Simulation summary

compound  symmetry  system  theory  remark  calculated Eg (direct) [eV]  observed
orthorhombic MoW₃S₈  Imm2  uniaxially strained by -2% along [100]  PBE+D3(BJ)  -  1.463  Mo0.25W0.75S2 (alloy, P63/mmc): optical gap = 1.9 eV (1 layer, reflectance contrast at room temperature)
hexagonal AlGaIn₂O₆  P6̄m2  +1% isotropic strain within the (0001) plane  HSE06  -  3.452  -
Ga3AlO6  Cm  +1% uniaxial strain along [001]  PBEsol  -  2.677  Al0.5Ga1.5O3 (alloy, monoclinic beta, C2/m): band gap = 5.15 eV (film, XPS energy loss onset)
tetragonal Ga₂YLaO₆  P4/mmm  pressurized to 3 GPa  PBE  -  3.151  -
tetragonal HgBa₂H₆  I4/mmm  -  AM05  -  1.346  -
cubic LaAlO₃  -  uniaxial ε_[110] = +3%, ε⊥ = 0  PBE0@PBE  -  5.752  unstrained LaAlO3 (R-3c): band gap = 5.6 eV (single crystal, optical measurement)
β-quartz SiO₂  -  under biaxial strain of +2.4% in the (101̄0) plane, other dimensions fixed  HSE06@PBE  -  7.469  unstrained SiO2 (P42/mnm): optical gap = 8.75 eV (single crystal, 290 K, optical absorption threshold)
monoclinic Pb₆S₃SeTe₂  P2/m  -  HSE06@PBE  -  0.561  -
HfGeTi2O8  Pmm2  -  B3LYP+D3(BJ)  -  4.361  -
alpha-BeBr₂  -  uniaxially strained by -1.5% along [001]  HSE06@PBE  -  6.665  -
tetragonal TiZrBa₂O₆  P4/mmm  pressurized to 8 GPa  HSEsol  -  3.433  -
rock-salt RbBr  -  under biaxial strain of +2% in the (001) plane, other dimensions fixed  PBE0@PBE  -  6.139  unstrained RbBr (NaCl structure, Fm-3m): band gap = 7.2 eV
hexagonal LaBr₃  -  +2.4% isotropic strain within the (0001) plane  HSE06  -  4.441  unstrained LaBr3 (P63/m): band gap = 5.3 eV
rhombohedral MgBaC₂O₆  R3̄m  relaxed from the R32 structure  HSE06@PBE  -  6.258  -
tetragonal ZnSn₂CaO₄  I4mm  under biaxial strain of +2% in the (001) plane, other dimensions fixed  PBE+D3(BJ)  -  1.747  -
6H-SiC  P63mc  started as P63mc (form 2)  LDA  -  3.095  SiC (3C, F-43m): smallest direct gap = 6.0 eV (298 K)
zinc-blende SiGe  -  -  PBE  -  1.306  -
CaHI  P63/mmc  -  PBE  -  3.375  -
WO3  Pm-3m  +2% uniaxial strain along [001]  HSE06@PBE  -  3.097  unstrained WO3 (P21/c): smallest direct gap = 3.5 eV (direct optical gap, photoelectrochemical)
monoclinic In₃B₅N₈  C2  -  HSE06@PBE  -  3.376  -
monoclinic SnMgO₂  P2₁/m  uniaxially strained by -1% along [010]  LAK  -  2.947  -
α-GaN  -  pressurized to 4 GPa  GW (G0W0@PBEsol)  -  3.325  GaN (2H, P63mc) at ambient pressure: band gap = 3.39 eV (direct)
MgCdCl4  -  sheet  PBE  -  4.180  -
monoclinic AgNa₃H₄O₄  Cm  -  HSE06@PBE  -  3.022  -
monoclinic NbTa₃As₃P  C2  -  PBE  doubtful: the gap is so narrow that the bands may be crossed or inverted  0.031  -
trigonal Zn₄S₃Se  P3m1  uniaxially strained by +1% along [0001]  HSE06@PBE  -  2.854  -
PbCaSn2O6  P4/mmm  -  GLLB-SC  -  4.152  -
trigonal Ge₃SSeTe  P3m1  -  B3PW91  -  1.470  -
hexagonal Na₂S  P6₃/mmc  -  HSE06@PBE  -  2.590  -
Cs2Pb2Cl3I3  P-4m2  -  HSE06@PBE  -  1.974  -
orthorhombic TeO₂  Pmc2₁  -  HSE06@PBE  -  4.407  TeO2 (alpha-TeO2 (paratellurite), P41212): smallest direct gap = 3.79 eV (powder, diffuse reflectance spectroscopy)
cubic GaSb  -  -2% isotropic strain within the (001) plane  r²SCAN  -  0.591  unstrained GaSb (zincblende, F-43m): band gap = 0.75 eV (300 K)